formula & space group & system & functional & remark & result & measured \\
\hline
Lu₃NiGa₅ & P6̄2m, no. 189 & +1% strain along [0001], no Poisson relaxation & GGA-PBE & - & density of states within about 0.2 eV of the Fermi level 0.274 states/eV per atom; energy relative to the unstrained cell 0.893 meV/atom; uniaxial stress, positive in tension 1.640 GPa & - \\
rubidium graphite & P6/mmm, no. 191 & - & PBE+D3 & - & lowest optical phonon at the zone centre (negative if imaginary) 52.84 cm⁻¹ & - \\
Te & Cmmm & - & PBE+D3(BJ) & - & density 6.763 g/cm³; mean distance to the nearest neighbour 3.150 Å; lattice constant a 4.425 Å; lattice constant b 4.487 Å; lattice constant c 3.156 Å; shortest distance from Te to another atom 3.150 Å & Te (hexagonal-rhombohedral, P3121): density 6.24 g/cm³ (293 K) \\
Ba₂TiSnO₆ & P4/mmm, no. 123 & - & GGA-PBE & - & shear modulus (Hill average) 95.52 GPa; Young's modulus (Hill average) 235.7 GPa; elastic constant C11 262.5 GPa; elastic constant C12 88.60 GPa; elastic constant C13 89.74 GPa & - \\
MoCr₂Sn₆ & C222, no. 21 & - & DFT-LDA & - & density of states within about 0.2 eV of the Fermi level 0.757 states/eV per atom; spin polarisation near the Fermi level 27.16 %; largest spin moment on one atom 2.827 μB & - \\
In4AlSb5 & Imm2 & at 1 GPa & PBEsol+D3(BJ) & - & volume 32 Å³/atom & - \\
CaMn2PAs & I4mm & - & MACE-MPA-0 (machine-learned potential) & doubtful: it relaxed to a cell whose proportions differ from the given one's by over 8% & volume 17 Å³/atom & - \\
RuVO₄ & Cmmm, no. 65 & - & GGA-PBE & - & volume 10 Å³/atom & - \\
SbNbBi₂Br₂ & P6̄m2, no. 187 & - & PBE+D3(BJ) & - & density of states within about 0.2 eV of the Fermi level 0.501 states/eV per atom & - \\
cubic PbTiO3 & Pm-3m & - & AM05 & - & volume 12 Å³/atom & PbTiO3 (P4mm): volume 12.66 Å³/atom (90 K, diffraction) \\
Ru2Cu & I4/mcm & - & GGA-PBE & - & energy of formation 0.4 eV/atom & - \\
FeSi & Fm-3m & - & revPBE & not the ground state & density of states within about 0.2 eV of the Fermi level 1.382 states/eV per atom; mean Fermi velocity 2.578 10⁵ m/s; spin polarisation near the Fermi level -63.07 %; largest spin moment on one atom 1.228 μB & - \\
In₂AlSb₃ & I4̄m2, no. 119 & (001) in-plane biaxial strain of +0.5% & r²SCAN & - & lattice constant a 4.570 Å; lattice constant c 19.17 Å; density 5.159 g/cm³; mean distance to the nearest neighbour 2.768 Å; shortest distance from Al to its first shell of neighbours 2.711 Å; longest distance from Al to its first shell of neighbours 2.711 Å & - \\
Al₅SbAs₄ & R3m, no. 160 & - & HSE & - & calculated band gap 1.2 eV & - \\
MgZn₄O₅ & I4̄, no. 82 & - & rigid-ion Morse (force field) & - & bulk modulus 145 GPa & - \\
InAlPSb & Pm, no. 6 & - & PET-OMAD-S+D3(BJ) (machine-learned potential) & - & energy of formation -0.1 eV/atom & - \\
Lu2CdS4 & Fd-3m & +0.8% biaxial strain in the (001) plane & HSE06@PBE & - & calculated smallest direct gap 2.150 eV & unstrained Lu2CdS4 (Fd-3m): band gap 2.5 eV (powder, 300 K, optical) \\
Ba2YNbO6 & Fm-3m & -0.75% uniaxial strain along [111] & GGA-PBE & - & calculated smallest direct gap 2.986 eV & unstrained Ba2YNbO6 (Fm-3m): band gap 3.8 eV (powder, diffuse reflectance) \\
Si₃GeSn₂ & Imm2, no. 44 & (001) in-plane biaxial strain of -1% & r²SCAN & - & energy relative to the unstrained cell 2.080 meV/atom; mean in-plane stress, positive in tension -1.291 GPa & - \\
RuRhCo₂ & C2/m, no. 12 & - & GGA-PBE & - & net moment 0.7 μB/atom & - \\
NbW₂MoSe₈ & Pmm2, no. 25 & (010) in-plane biaxial strain of -1.5% & r2SCAN+D3(BJ) & - & volume 20 Å³/atom & - \\
Ni₂CuSn & P3m1, no. 156 & -4.5% (0001) biaxial strain, out-of-plane dimension fixed & r²SCAN & - & density of states within about 0.4 eV of the Fermi level 0.480 states/eV per atom; energy relative to the unstrained cell 75.93 meV/atom; mean in-plane stress, positive in tension -23.51 GPa & - \\
IrCu & P1̄, no. 2 & - & PET-OMAD-S (machine-learned potential) & - & lowest optical phonon at the zone centre (negative if imaginary) 31.24 cm⁻¹ & - \\
Pt₂Ir₂SiGe₃ & Pm, no. 6 & - & GGA-PBE & - & density 13.28 g/cm³; mean distance to the nearest neighbour 2.472 Å; lattice constant a 5.560 Å; lattice constant b 3.678 Å; lattice constant c 6.240 Å; β of the conventional cell 90.17 ° & - \\